Relaxed structures from a DFT study of Pd on Be's site in BeO (P63mc)

They can include metastable forms and reference structures, such as a clean host or a free molecule. Learned potentials proposed many of the starting structures, and made any amorphous part.

A periodic cell (Be51O52Pd, atomic moments summing to 1.9 μB), relaxed in r2SCAN with forces of up to 0.20 eV/Å left:
104
Lattice="6.7271 6.991 0 -2.6908 9.3213 0 4.0363 2.3303 8.741" pbc="T T T"
Be 1.402 3.982 0.001
Be 5.306 6.115 0.004
Be -1.322 8.494 -0.001
Be 0.062 10.858 0.003
Be 2.728 10.869 0.001
Be 1.331 13.155 0.004
Be 4.016 13.23 0.003
O 0.003 6.213 1.649
O -1.349 8.544 1.648
O 4.042 8.54 1.643
O 5.396 10.881 1.643
O 1.354 3.89 1.656
O 4.034 3.867 1.662
O 2.703 6.218 1.657
O 5.372 6.204 1.657
O 1.341 8.545 1.651
O 0 10.869 1.655
O 2.707 10.872 1.652
O 4.03 13.208 1.656
O 6.728 8.545 1.915
Be 2.69 3.1 2.195
Be 1.351 5.445 2.184
Be 4.033 5.424 2.196
Be 5.362 7.749 2.241
Be 0 7.765 2.183
Be 2.69 7.77 2.184
Be -1.326 10.081 2.234
Be 1.354 10.094 2.18
Be 4.052 10.094 2.18
Be 6.736 10.125 2.242
Be 2.691 12.424 2.193
Be 5.384 12.436 2.184
Be 4.035 14.761 2.185
O 1.347 5.444 3.827
O 0.003 7.763 3.831
O 2.691 7.772 3.828
O 1.353 10.092 3.821
O 4.044 10.096 3.828
O 5.383 12.431 3.829
O 4.041 14.758 3.825
O 2.694 3.105 3.853
O 4.035 5.425 3.852
O 8.09 7.748 3.869
O 5.362 7.758 3.872
O 6.727 10.122 3.874
O 2.685 12.429 3.851
Be 1.342 3.897 4.371
Be 4.031 3.881 4.393
Be 2.684 6.224 4.357
Be 5.393 6.211 4.368
Be 1.345 8.543 4.365
Be 4.032 8.545 4.38
Be 6.731 8.545 4.373
Be 0.008 10.857 4.365
Be 2.693 10.862 4.356
Be 5.376 10.883 4.38
Be 4.045 13.21 4.359
Be 6.73 13.205 4.368
Be 5.387 15.522 4.379
O 2.677 6.241 5.992
O 5.42 6.233 5.991
O 1.337 8.547 6.012
O 4.037 8.543 6.024
O 6.74 8.554 6.022
O 2.687 10.851 5.993
O 5.368 10.881 6.021
O 8.052 10.891 6
O 4.056 13.208 5.995
O 6.738 13.202 6.018
O 5.386 15.514 6.021
O 6.724 17.825 5.987
O 4.025 3.889 6.112
Be 4.052 5.554 6.511
Be 9.322 10.026 6.515
Be 1.339 10.094 6.546
Be 2.753 12.389 6.512
Be 8.085 12.431 6.545
Be 4.041 14.75 6.55
Be 8.064 7.738 6.559
Be 2.68 7.792 6.552
Be 5.4 7.788 6.559
Be 4.035 10.09 6.556
Be 6.709 10.105 6.555
Be 5.398 12.43 6.555
Be 6.73 14.751 6.555
O 4.084 5.887 8.09
O 9.051 9.832 8.094
O 2.952 12.275 8.116
O 6.715 5.408 8.205
O 8.023 7.665 8.211
O 5.427 7.844 8.207
O 2.651 7.85 8.202
O 4.043 10.07 8.201
O 6.655 10.111 8.203
O 5.444 12.432 8.207
O 8.126 12.415 8.204
O 6.733 14.745 8.21
O 8.052 17.103 8.203
Pd 3.934 3.934 8.61
Be 4.049 8.553 8.734
Be 6.738 8.562 8.738
Be 7.981 10.84 8.733
Be 5.357 10.876 8.739
Be 9.415 13.32 8.735

A periodic cell (Be51O52Pd, charge +2, atomic moments summing to 1.9 μB), relaxed in r2SCAN with forces of up to 0.19 eV/Å left:
104
Lattice="6.7271 6.991 0 -2.6908 9.3213 0 4.0363 2.3303 8.741" pbc="T T T"
Be 1.429 3.983 0.031
Be 5.32 6.094 0.031
Be 0.009 6.208 0
Be -1.3 8.42 0.035
Be 1.332 8.537 0.001
Be 3.905 8.567 0.035
Be 0.138 10.876 0.031
Be 5.311 10.991 0.035
O 1.351 3.888 1.649
O 0.002 6.211 1.645
O 2.693 6.221 1.646
O 5.375 6.21 1.649
O -1.346 8.535 1.649
O 1.34 8.546 1.645
O 4.029 8.55 1.649
O 0.008 10.87 1.649
O 2.703 10.873 1.644
O 5.38 10.885 1.65
O 4.035 13.213 1.644
O 4.032 3.876 1.671
O 6.727 8.545 1.73
Be 2.673 3.091 2.166
Be 1.344 5.455 2.188
Be 4.023 5.455 2.159
Be 5.33 7.745 2.218
Be 0.01 7.758 2.194
Be 2.676 7.771 2.192
Be -1.298 10.061 2.217
Be 1.363 10.086 2.189
Be 4.038 10.1 2.199
Be 6.722 10.157 2.216
Be 2.718 12.414 2.151
Be 5.386 12.445 2.192
Be 4.038 14.755 2.195
O 2.694 3.108 3.84
O 1.346 5.44 3.824
O 4.035 5.43 3.839
O 0.001 7.766 3.832
O 2.689 7.769 3.829
O 5.379 7.765 3.833
O 8.077 7.764 3.834
O 1.348 10.095 3.824
O 4.036 10.098 3.831
O 6.727 10.102 3.832
O 2.689 12.429 3.836
O 5.383 12.431 3.829
O 4.038 14.757 3.827
Be 4.039 3.881 4.017
Be 1.331 3.902 4.358
Be 2.672 6.228 4.355
Be 5.402 6.217 4.358
Be 1.341 8.541 4.366
Be 4.03 8.546 4.367
Be 6.729 8.546 4.368
Be 0.007 10.854 4.359
Be 2.689 10.853 4.354
Be 5.373 10.881 4.367
Be 4.056 13.214 4.355
Be 6.728 13.209 4.365
Be 5.386 15.525 4.369
O 2.683 6.23 5.996
O 5.398 6.223 5.996
O 4.038 8.538 6.012
O 9.409 8.529 5.998
O 1.339 8.554 6.016
O 6.732 8.55 6.011
O 2.69 10.858 5.996
O 5.374 10.877 6.012
O 8.056 10.886 5.996
O 4.055 13.206 5.998
O 6.74 13.208 6.016
O 5.378 15.525 6.017
O 4.035 3.883 6.454
Be 4.038 5.58 6.498
Be 8.055 7.741 6.54
Be 2.677 7.796 6.54
Be 5.394 7.789 6.539
Be 9.292 10.029 6.497
Be 1.34 10.095 6.537
Be 4.047 10.077 6.54
Be 6.702 10.1 6.539
Be 2.814 12.356 6.498
Be 5.415 12.426 6.54
Be 8.075 12.437 6.538
Be 4.043 14.754 6.538
Be 6.728 14.759 6.544
O 6.711 5.409 8.211
O 4.042 5.796 8.158
O 8.035 7.712 8.205
O 2.661 7.826 8.199
O 5.404 7.803 8.196
O 9.104 9.919 8.158
O 4.054 10.06 8.196
O 6.682 10.098 8.195
O 2.999 12.25 8.159
O 5.449 12.423 8.2
O 8.111 12.421 8.206
O 6.728 14.759 8.208
O 8.059 17.124 8.205
Pd 4.033 3.881 8.511
Be 6.725 8.561 8.738
Be 6.757 13.212 8.737
Be 5.378 15.506 8.736
Be 8.053 15.557 8.737

A periodic cell (Be51O52Pd, charge +4), relaxed in r2SCAN with forces of up to 0.40 eV/Å left:
104
Lattice="6.7271 6.991 0 -2.6908 9.3213 0 4.0363 2.3303 8.741" pbc="T T T"
Be 0.007 6.213 0.017
Be 2.705 6.225 0.018
Be 1.325 8.542 0.017
Be 2.717 10.876 0.009
Be 1.372 13.162 0.016
Be 4.026 13.199 0.008
Be 1.49 3.985 0.074
Be 5.356 6.039 0.072
Be -1.331 8.395 0.069
Be 3.888 8.555 0.064
Be 0.141 10.918 0.066
Be 5.306 10.997 0.064
O 0.004 6.213 1.646
O 2.695 6.217 1.647
O 1.341 8.543 1.646
O 4.03 8.54 1.65
O 2.705 10.864 1.64
O 4.04 13.204 1.647
O 1.357 3.892 1.663
O 4.038 3.873 1.678
O 5.38 6.2 1.661
O -1.349 8.535 1.655
O 6.718 8.547 1.692
O 0.008 10.872 1.656
O 5.385 10.881 1.651
Be 2.674 3.091 2.189
Be 1.342 5.464 2.208
Be 4.02 5.453 2.179
Be 5.31 7.731 2.236
Be 0.011 7.759 2.209
Be 2.666 7.769 2.208
Be -1.291 10.055 2.225
Be 1.365 10.082 2.201
Be 4.034 10.099 2.214
Be 6.722 10.177 2.234
Be 2.722 12.408 2.163
Be 5.385 12.451 2.208
Be 4.04 14.744 2.216
O 2.694 3.105 3.849
O 1.347 5.44 3.833
O 4.036 5.43 3.846
O 0.003 7.763 3.836
O 2.69 7.765 3.833
O 5.382 7.766 3.832
O 8.071 7.762 3.828
O 1.348 10.091 3.827
O 4.035 10.097 3.835
O 6.728 10.1 3.832
O 2.69 12.426 3.843
O 5.384 12.429 3.835
O 4.041 14.752 3.834
Be 4.041 3.878 4
Be 1.334 3.899 4.361
Be 2.675 6.226 4.358
Be 5.412 6.213 4.355
Be 1.346 8.536 4.373
Be 4.033 8.547 4.372
Be 6.733 8.542 4.371
Be 0.01 10.843 4.353
Be 2.69 10.85 4.357
Be 5.373 10.878 4.373
Be 4.058 13.209 4.359
Be 6.731 13.205 4.377
Be 5.392 15.519 4.373
O 2.684 6.228 6.006
O 5.41 6.229 5.993
O 1.342 8.546 6.021
O 4.04 8.542 6.016
O 6.735 8.548 6.013
O 9.409 8.512 5.993
O 2.682 10.868 6.007
O 5.369 10.876 6.016
O 8.052 10.876 6.004
O 4.04 13.208 6.011
O 6.736 13.199 6.029
O 5.383 15.521 6.021
O 4.003 3.9 6.441
Be 4.049 5.594 6.443
Be 9.285 10.009 6.444
Be 8.056 7.738 6.528
Be 2.681 7.796 6.53
Be 5.392 7.793 6.523
Be 1.338 10.081 6.534
Be 4.038 10.086 6.53
Be 6.693 10.097 6.529
Be 2.782 12.373 6.456
Be 5.4 12.425 6.534
Be 8.072 12.431 6.53
Be 4.052 14.762 6.536
Be 6.73 14.754 6.545
O 6.734 5.429 8.218
O 4.103 5.771 8.16
O 8.046 7.728 8.206
O 2.69 7.805 8.197
O 5.39 7.793 8.197
O 9.147 9.874 8.16
O 4.032 10.097 8.197
O 6.684 10.083 8.196
O 2.875 12.33 8.186
O 5.405 12.422 8.204
O 8.137 12.39 8.212
O 6.737 14.744 8.214
O 8.066 17.094 8.211
Pd 3.964 3.922 8.487

A periodic cell (Be51O52Pd, charge -2), relaxed in r2SCAN:
104
Lattice="6.7271 6.991 0 -2.6908 9.3213 0 4.0363 2.3303 8.741" pbc="T T T"
Pd 0.061 1.566 0.142
O 4.029 3.871 1.649
O 0 6.206 1.649
O 2.696 6.222 1.65
O 1.338 8.543 1.649
O 1.348 3.896 1.666
O 5.363 6.21 1.663
O -1.335 8.533 1.66
O 4.024 8.544 1.66
O 0.016 10.864 1.667
O 2.708 10.877 1.653
O 5.381 10.894 1.661
O 4.025 13.217 1.652
Be 2.677 3.094 2.181
Be 1.348 5.439 2.172
Be 4.031 5.43 2.178
Be -0.002 7.762 2.176
Be 2.687 7.774 2.175
Be 5.362 7.764 2.243
O 6.71 8.544 2.209
Be -1.349 10.094 2.222
Be 1.352 10.095 2.173
Be 4.056 10.092 2.18
Be 6.722 10.106 2.232
Be 2.687 12.429 2.178
Be 5.379 12.434 2.176
Be 4.032 14.779 2.172
O 2.682 3.099 3.835
O 4.025 5.422 3.83
O 1.344 5.452 3.818
O 0.003 7.755 3.833
O 2.677 7.776 3.827
O 1.361 10.087 3.816
O 4.048 10.093 3.834
O 2.691 12.425 3.824
O 5.375 12.442 3.826
O 4.038 14.77 3.817
O 5.304 7.731 3.919
O 8.136 7.722 3.91
O 6.718 10.18 3.917
Be 2.679 6.222 4.35
Be 6.726 8.547 4.285
Be 2.696 10.858 4.349
Be 4.04 13.222 4.348
Be 1.338 3.906 4.381
Be 4.026 3.875 4.375
Be 5.375 6.206 4.379
Be 1.34 8.541 4.366
Be 4.018 8.537 4.401
Be 0.014 10.857 4.378
Be 5.375 10.895 4.399
Be 6.726 13.204 4.366
Be 5.392 15.526 4.39
O 4.037 3.882 6.007
O 2.662 6.234 5.964
O 5.416 6.212 5.988
O 1.336 8.54 6.011
O 4.026 8.539 6.039
O 6.734 8.555 6.012
O 2.684 10.835 5.962
O 5.356 10.887 6.039
O 8.057 10.908 5.994
O 4.063 13.223 5.961
O 6.726 13.208 6.012
O 5.388 15.52 6.028
O 6.741 17.842 5.991
Be 2.655 3.088 6.547
Be 4.037 5.485 6.532
Be 1.343 10.101 6.542
Be 2.733 12.4 6.515
Be 8.08 12.434 6.545
Be 4.036 14.749 6.546
Be 2.682 7.766 6.572
Be 5.399 7.767 6.562
Be 8.07 7.769 6.554
Be 4.023 10.092 6.582
Be 6.724 10.103 6.559
Be 5.377 12.436 6.575
Be 6.726 14.756 6.557
O 4.024 5.861 8.021
O 9.073 9.904 8.045
O 3.065 12.203 8.001
O 6.728 5.417 8.186
O 8.044 7.696 8.207
O 2.633 7.833 8.212
O 5.431 7.809 8.211
O 4.052 10.028 8.217
O 6.666 10.117 8.208
O 5.464 12.442 8.215
O 8.089 12.44 8.188
O 6.728 14.759 8.206
O 8.058 17.1 8.187
Be 5.364 6.205 8.722
Be 4.046 8.52 8.723
Be 6.739 8.561 8.72
Be 9.392 8.558 8.722
Be 2.699 10.884 8.72
Be 5.36 10.876 8.723
Be 8.071 10.862 8.719
Be 4.021 13.183 8.727
Be 6.76 13.204 8.735
Be 9.433 13.223 8.724
Be 5.361 15.509 8.729
Be 8.055 15.569 8.734

A periodic cell (Be51O52Pd, charge -4), relaxed in r2SCAN:
104
Lattice="6.7271 6.991 0 -2.6908 9.3213 0 4.0363 2.3303 8.741" pbc="T T T"
Be 0.008 6.192 0.014
Be 1.317 8.555 0.011
Be -0.102 10.88 0.013
Be 2.711 10.87 0.023
Be 1.327 13.179 0.015
Be 4.025 13.231 0.023
Pd 0.039 1.541 0.057
O 4.016 8.555 1.65
O 1.367 3.908 1.66
O 4.033 3.869 1.673
O 0.001 6.205 1.677
O 2.699 6.224 1.668
O 5.37 6.191 1.654
O -1.327 8.51 1.668
O 1.339 8.542 1.677
O 0.042 10.872 1.675
O 2.713 10.873 1.675
O 5.373 10.902 1.651
O 4.028 13.215 1.673
Be 1.177 0.874 1.787
Be 5.564 7.875 1.775
Be 6.739 9.893 1.76
Be 2.662 3.085 2.205
Be 1.343 5.424 2.189
Be 4.043 5.45 2.191
Be -0.009 7.775 2.202
Be 2.713 7.775 2.192
Be 1.338 10.092 2.194
Be 4.081 10.08 2.202
Be 2.69 12.426 2.191
Be 5.393 12.413 2.199
Be 4.038 14.798 2.195
O 6.731 8.557 2.583
O 2.681 3.099 3.85
O 4.022 5.42 3.837
O 1.349 5.459 3.83
O 2.67 7.783 3.84
O 1.364 10.082 3.83
O 4.048 10.095 3.849
O 2.691 12.424 3.832
O 5.374 12.444 3.839
O 4.04 14.769 3.83
O 0.008 7.742 3.855
O 5.278 7.725 4.107
O 8.156 7.702 4.113
Be 6.721 8.552 4.131
O 6.709 10.21 4.131
Be 2.683 6.232 4.347
Be 2.699 10.844 4.345
Be 4.049 13.231 4.344
Be 1.313 3.897 4.402
Be 4.018 3.877 4.365
Be 5.384 6.239 4.395
Be 1.335 8.539 4.376
Be 4.04 8.532 4.431
Be -0.009 10.841 4.398
Be 5.387 10.881 4.436
Be 6.726 13.193 4.378
Be 5.393 15.544 4.419
O 4.072 13.231 5.949
O 4.044 3.886 5.995
O 2.658 6.248 5.959
O 5.434 6.184 6.019
O 1.327 8.533 6.027
O 2.676 10.82 5.951
O 8.089 10.937 6.029
O 6.724 13.202 6.029
O 6.774 17.851 6.025
O 4.001 8.557 6.1
O 5.322 10.905 6.102
O 5.395 15.487 6.082
O 6.742 8.557 6.174
Be 2.649 3.084 6.527
Be 4.044 5.5 6.491
Be 2.749 12.39 6.451
Be 2.682 7.773 6.593
Be 5.411 7.775 6.562
Be 8.067 7.77 6.555
Be 1.344 10.096 6.55
Be 4.013 10.102 6.621
Be 6.723 10.099 6.554
Be 5.364 12.436 6.611
Be 8.082 12.442 6.554
Be 4.044 14.743 6.564
Be 6.722 14.746 6.588
O 3.109 12.173 7.909
O 4.009 5.89 7.964
O 9.032 9.884 8.01
O 6.734 5.422 8.199
O 8.059 7.686 8.243
O 2.631 7.828 8.233
O 5.416 7.802 8.248
O 6.656 10.135 8.241
O 5.457 12.451 8.243
O 8.076 12.454 8.191
O 6.734 14.754 8.239
O 8.063 17.079 8.189
O 4.043 10.029 8.254
Be 5.358 6.19 8.723
Be 6.738 8.561 8.721
Be 9.409 8.551 8.726
Be 2.663 10.915 8.738
Be 8.061 10.876 8.721
Be 9.423 13.205 8.729

A periodic cell (Be51O52Pd, charge -3, atomic moments summing to 0.6 μB), relaxed in r2SCAN with forces of up to 0.22 eV/Å left:
104
Lattice="6.7271 6.991 0 -2.6908 9.3213 0 4.0363 2.3303 8.741" pbc="T T T"
Be -0.096 10.877 0.009
Pd 0.092 1.561 0.131
O 1.37 3.915 1.679
O 4.036 3.874 1.652
O 0.007 6.2 1.657
O 2.699 6.226 1.655
O 5.359 6.197 1.669
O -1.323 8.495 1.668
O 1.338 8.54 1.655
O 4.009 8.547 1.663
O 0.058 10.874 1.683
O 2.715 10.876 1.66
O 5.369 10.911 1.665
O 4.024 13.216 1.655
Be -1.392 10.12 2.057
Be 6.727 10.085 2.145
Be 2.684 3.093 2.189
Be 1.354 5.442 2.18
Be 4.029 5.429 2.182
Be 0.001 7.757 2.184
Be 2.683 7.775 2.18
Be 5.356 7.763 2.211
Be 1.358 10.092 2.179
Be 4.061 10.093 2.185
Be 2.69 12.428 2.178
Be 5.382 12.438 2.182
Be 4.036 14.779 2.177
O 6.681 8.545 2.414
O 2.681 3.097 3.839
O 4.015 5.411 3.831
O 1.348 5.463 3.825
O 0.009 7.746 3.841
O 2.665 7.778 3.833
O 1.374 10.082 3.82
O 4.054 10.091 3.837
O 2.693 12.424 3.823
O 5.371 12.454 3.829
O 4.033 14.774 3.819
O 5.246 7.698 3.937
O 8.173 7.701 3.917
O 6.719 10.237 3.93
Be 6.728 8.547 4.092
Be 2.701 10.851 4.346
Be 4.042 13.23 4.345
Be 1.333 3.913 4.383
Be 4.02 3.87 4.367
Be 2.678 6.226 4.352
Be 5.366 6.203 4.386
Be 1.336 8.54 4.371
Be 4.012 8.532 4.414
Be 0.01 10.844 4.372
Be 5.382 10.901 4.405
Be 6.726 13.203 4.374
Be 5.398 15.536 4.385
O 2.68 10.825 5.949
O 4.066 13.232 5.949
O 4.037 3.882 5.988
O 2.659 6.235 5.962
O 5.418 6.205 5.992
O 1.335 8.536 6.016
O 6.732 8.556 6.029
O 5.349 10.891 6.048
O 8.062 10.913 5.998
O 6.722 13.207 6.019
O 5.392 15.519 6.032
O 6.747 17.846 5.992
O 4.019 8.541 6.052
Be 2.657 3.09 6.544
Be 4.039 5.482 6.528
Be 8.061 7.78 6.543
Be 1.341 10.1 6.542
Be 2.736 12.398 6.495
Be 8.077 12.434 6.548
Be 4.04 14.752 6.545
Be 2.685 7.764 6.584
Be 5.411 7.771 6.561
Be 4.019 10.098 6.598
Be 6.723 10.091 6.552
Be 5.366 12.435 6.595
Be 6.723 14.756 6.562
O 3.122 12.162 7.942
O 4.011 5.883 8.002
O 9.073 9.913 8.041
O 6.745 5.429 8.179
O 8.053 7.702 8.21
O 2.631 7.833 8.219
O 5.435 7.801 8.218
O 4.056 10.014 8.228
O 6.667 10.119 8.213
O 5.472 12.444 8.224
O 8.084 12.444 8.189
O 6.731 14.76 8.21
O 8.056 17.09 8.182
Be 5.356 6.157 8.735
Be 4.053 8.513 8.727
Be 6.739 8.559 8.715
Be 9.414 8.576 8.729
Be 2.672 10.912 8.732
Be 5.357 10.88 8.722
Be 8.076 10.869 8.723
Be 6.753 13.203 8.74
Be 9.432 13.208 8.733
Be 5.366 15.518 8.729
Be 8.058 15.568 8.738

A periodic cell (Be51O52Pd, charge -1, atomic moments summing to 1 μB), relaxed in r2SCAN with forces of up to 0.29 eV/Å left:
104
Lattice="6.7271 6.991 0 -2.6908 9.3213 0 4.0363 2.3303 8.741" pbc="T T T"
O -1.344 8.545 1.648
O 1.337 8.547 1.65
O 1.349 3.884 1.655
O 4.029 3.869 1.658
O 0 6.209 1.652
O 2.698 6.219 1.657
O 5.368 6.213 1.658
O 4.032 8.546 1.651
O 0.004 10.867 1.656
O 2.706 10.878 1.656
O 5.386 10.884 1.651
O 4.025 13.218 1.655
O 6.725 8.547 1.992
Be 2.683 3.097 2.191
Be 1.347 5.437 2.174
Be 4.032 5.428 2.188
Be -0.004 7.766 2.177
Be 2.688 7.774 2.177
Be 5.365 7.763 2.236
Be -1.335 10.089 2.236
Be 1.35 10.097 2.176
Be 4.052 10.095 2.181
Be 6.726 10.117 2.237
Be 2.688 12.43 2.19
Be 5.379 12.433 2.177
Be 4.033 14.775 2.178
O 1.344 5.444 3.819
O 4.032 5.426 3.845
O 0 7.763 3.83
O 2.686 7.774 3.826
O 1.352 10.092 3.82
O 4.043 10.095 3.832
O 2.685 12.43 3.844
O 5.381 12.433 3.826
O 4.038 14.765 3.824
O 2.692 3.105 3.851
O 8.096 7.748 3.884
O 5.351 7.756 3.885
O 6.722 10.132 3.887
Be 1.339 3.9 4.374
Be 4.032 3.881 4.403
Be 2.68 6.222 4.354
Be 5.385 6.212 4.373
Be 1.341 8.543 4.364
Be 4.027 8.543 4.387
Be 6.727 8.548 4.373
Be 0.008 10.861 4.374
Be 2.693 10.862 4.355
Be 5.374 10.885 4.385
Be 4.043 13.214 4.354
Be 6.727 13.206 4.363
Be 5.386 15.527 4.382
O 2.666 6.238 5.978
O 5.415 6.224 5.992
O 1.334 8.547 6.009
O 4.032 8.536 6.028
O 9.419 8.515 5.993
O 6.735 8.555 6.029
O 2.688 10.838 5.978
O 5.364 10.884 6.026
O 8.048 10.902 5.994
O 4.066 13.219 5.977
O 6.732 13.209 6.008
O 5.386 15.52 6.021
O 4.036 3.884 6.091
Be 4.036 5.532 6.535
Be 1.341 10.1 6.547
Be 9.337 10.054 6.542
Be 2.772 12.379 6.528
Be 8.078 12.438 6.547
Be 2.676 7.781 6.562
Be 5.395 7.774 6.564
Be 8.068 7.751 6.562
Be 4.033 10.085 6.568
Be 6.714 10.11 6.565
Be 5.396 12.435 6.564
Be 4.038 14.75 6.55
Be 6.728 14.755 6.555
O 4.033 5.898 8.066
O 9.021 9.87 8.072
O 3.091 12.194 8.059
O 6.717 5.41 8.197
O 8.029 7.677 8.208
O 5.434 7.826 8.207
O 2.631 7.852 8.204
O 4.06 10.021 8.205
O 6.651 10.114 8.206
O 5.481 12.438 8.208
O 8.101 12.437 8.195
O 6.727 14.758 8.206
O 8.054 17.111 8.196
Pd 4.046 3.886 8.684
Be 5.393 6.267 8.726
Be 4.046 8.523 8.731
Be 9.356 8.507 8.73
Be 6.739 8.564 8.733
Be 2.731 10.835 8.722
Be 5.358 10.875 8.73
Be 8.018 10.861 8.724
Be 4.095 13.173 8.728
Be 6.77 13.208 8.738
Be 9.413 13.278 8.727
Be 5.361 15.497 8.738
Be 8.047 15.573 8.738

A periodic cell (Be51O52Pd, charge +1, atomic moments summing to 0.9 μB), relaxed in r2SCAN with forces of up to 0.29 eV/Å left:
104
Lattice="6.7271 6.991 0 -2.6908 9.3213 0 4.0363 2.3303 8.741" pbc="T T T"
Be 1.443 4.004 0.021
Be 5.315 6.071 0.023
Be -1.319 8.47 0.012
Be 3.932 8.516 0.016
Be 0.084 10.865 0.011
Be 5.371 10.995 0.018
O 0.006 6.215 1.647
O -1.351 8.537 1.648
O 1.34 8.545 1.647
O 4.027 8.543 1.647
O 2.706 10.87 1.645
O 5.387 10.893 1.648
O 4.035 13.207 1.649
O 1.365 3.898 1.659
O 4.038 3.866 1.67
O 2.702 6.221 1.651
O 5.373 6.193 1.66
O 6.7 8.561 1.722
O 0.004 10.871 1.65
Be 2.679 3.092 2.168
Be 4.028 5.441 2.168
Be 1.351 5.455 2.189
Be 5.345 7.748 2.202
Be 0.004 7.765 2.187
Be 2.68 7.771 2.189
Be -1.327 10.078 2.183
Be 1.357 10.088 2.18
Be 4.046 10.097 2.185
Be 6.729 10.144 2.202
Be 2.712 12.414 2.16
Be 5.388 12.445 2.189
Be 4.038 14.754 2.188
O 2.696 3.106 3.846
O 1.349 5.442 3.831
O 4.036 5.426 3.848
O 0.002 7.766 3.831
O 2.693 7.769 3.83
O 5.376 7.764 3.831
O 8.071 7.763 3.82
O 1.349 10.094 3.82
O 4.039 10.099 3.828
O 6.729 10.108 3.833
O 2.683 12.43 3.845
O 5.383 12.432 3.832
O 4.04 14.755 3.826
Be 4.033 3.88 4.109
Be 1.333 3.898 4.364
Be 2.678 6.227 4.364
Be 5.404 6.219 4.36
Be 1.344 8.542 4.363
Be 4.035 8.547 4.368
Be 6.73 8.547 4.36
Be 0.002 10.848 4.352
Be 2.689 10.856 4.36
Be 5.376 10.88 4.367
Be 4.05 13.212 4.363
Be 6.73 13.209 4.367
Be 5.385 15.527 4.362
O 2.689 6.24 6.002
O 5.413 6.234 5.989
O 1.341 8.549 6.01
O 4.042 8.545 6.014
O 9.407 8.509 5.983
O 6.741 8.553 6.006
O 2.683 10.864 5.998
O 5.371 10.879 6.012
O 8.054 10.879 6
O 4.046 13.205 6.001
O 6.743 13.201 6.017
O 5.384 15.515 6.009
O 3.998 3.904 6.407
Be 4.057 5.6 6.53
Be 8.058 7.728 6.548
Be 2.682 7.8 6.547
Be 5.404 7.798 6.549
Be 9.283 10 6.529
Be 1.337 10.092 6.544
Be 4.04 10.088 6.55
Be 6.702 10.102 6.546
Be 2.782 12.372 6.546
Be 5.406 12.427 6.549
Be 8.088 12.429 6.542
Be 4.044 14.751 6.545
Be 6.733 14.752 6.546
O 6.724 5.411 8.205
O 4.121 5.878 8.152
O 8.028 7.662 8.205
O 2.666 7.836 8.198
O 5.435 7.846 8.198
O 9.069 9.804 8.15
O 4.046 10.069 8.198
O 6.67 10.112 8.195
O 2.96 12.27 8.16
O 5.446 12.427 8.202
O 8.139 12.406 8.203
O 6.74 14.742 8.206
O 8.058 17.094 8.201
Pd 3.902 3.953 8.481
Be 4.057 8.552 8.735
Be 6.743 8.565 8.734
Be 5.362 10.873 8.737
Be 6.765 13.197 8.736
Be 5.378 15.481 8.735
Be 8.063 15.551 8.736

A periodic cell (Be51O52Pd, charge +1, atomic moments summing to 2.8 μB), relaxed in r2SCAN with forces of up to 0.15 eV/Å left:
104
Lattice="6.7271 6.991 0 -2.6908 9.3213 0 4.0363 2.3303 8.741" pbc="T T T"
Be 1.402 3.967 0.005
Be 5.318 6.124 0.006
Be -1.3 8.455 0.003
Be 3.936 8.551 0.003
Be 0.108 10.865 0.006
Be 5.337 10.973 0.003
O 1.344 3.881 1.646
O 0.001 6.213 1.641
O 2.695 6.216 1.646
O 5.372 6.218 1.647
O -1.344 8.549 1.64
O 1.343 8.545 1.64
O 4.04 8.543 1.641
O -0.001 10.868 1.647
O 2.702 10.876 1.647
O 5.391 10.879 1.641
O 4.03 13.213 1.647
O 4.031 3.875 1.651
O 6.727 8.545 1.917
Be 2.692 3.103 2.191
Be 1.346 5.449 2.18
Be 4.025 5.426 2.188
Be 0.008 7.762 2.185
Be 2.682 7.768 2.183
Be 1.359 10.091 2.181
Be 4.043 10.1 2.185
Be 2.69 12.428 2.185
Be 5.382 12.442 2.182
Be 4.035 14.761 2.182
Be 5.335 7.744 2.256
Be -1.302 10.068 2.255
Be 6.727 10.15 2.256
O 2.692 3.105 3.845
O 1.344 5.442 3.818
O 4.035 5.428 3.843
O 0.001 7.765 3.827
O 2.689 7.773 3.822
O 1.349 10.093 3.818
O 4.044 10.095 3.824
O 2.687 12.43 3.842
O 5.383 12.43 3.822
O 4.04 14.764 3.819
O 5.361 7.759 3.868
O 8.09 7.752 3.868
O 6.724 10.121 3.868
Be 2.679 6.225 4.345
Be 2.694 10.859 4.343
Be 4.049 13.213 4.343
Be 1.34 3.901 4.364
Be 4.035 3.88 4.358
Be 5.391 6.21 4.364
Be 1.342 8.543 4.361
Be 4.025 8.546 4.378
Be 6.728 8.546 4.376
Be 0.011 10.86 4.364
Be 5.372 10.886 4.377
Be 6.728 13.207 4.36
Be 5.387 15.521 4.379
O 2.678 6.234 5.985
O 5.404 6.223 5.996
O 4.035 8.54 6.019
O 9.414 8.524 5.996
O 1.337 8.551 6.011
O 6.732 8.551 6.018
O 2.692 10.851 5.984
O 5.37 10.88 6.019
O 8.056 10.89 5.996
O 4.06 13.209 5.983
O 6.736 13.207 6.011
O 5.38 15.522 6.021
O 4.036 3.884 6.1
Be 2.617 3.065 6.471
Be 4.037 5.524 6.467
Be 8.062 7.747 6.543
Be 2.678 7.788 6.54
Be 5.392 7.781 6.542
Be 1.342 10.097 6.534
Be 4.04 10.085 6.544
Be 6.71 10.103 6.542
Be 2.767 12.384 6.462
Be 5.404 12.43 6.541
Be 8.077 12.437 6.533
Be 4.041 14.75 6.537
Be 6.728 14.757 6.546
O 4.039 5.765 8.099
O 9.133 9.934 8.101
O 2.973 12.266 8.097
O 6.711 5.41 8.202
O 8.039 7.712 8.201
O 2.659 7.823 8.198
O 5.406 7.802 8.199
O 4.053 10.059 8.197
O 6.684 10.1 8.197
O 5.447 12.428 8.2
O 8.104 12.427 8.199
O 6.728 14.758 8.204
O 8.06 17.116 8.2
Pd 4.04 3.882 8.669
Be 4.045 8.539 8.734
Be 6.727 8.555 8.735
Be 5.371 10.869 8.734
Be 6.756 13.213 8.74
Be 5.373 15.507 8.739
Be 8.053 15.556 8.739
